Calculated properties

MoSeS (R3m) was studied in HSE06+D3, where its mean atomic volume equals 17.7 Å³ per atom.

Experiment gives ScNi (Pm-3m) a volume of 15.94 Å³/atom (diffraction). Within r2SCAN, intermetallic ScNi (No. 63) is found to have a mean atomic volume of 16.3 Å³ per atom.

intermetallic LiPd<sub>4</sub>Al<sub>3</sub> (No. 229) was studied in r2SCAN, where its mean atomic volume equals 13.9 Å³ per atom.

CdInAlTe<sub>4</sub> (cadmium indium aluminum telluride) (No. 82) was studied in r²SCAN+rVV10, where its mean atomic volume equals 33.6 Å³ per atom.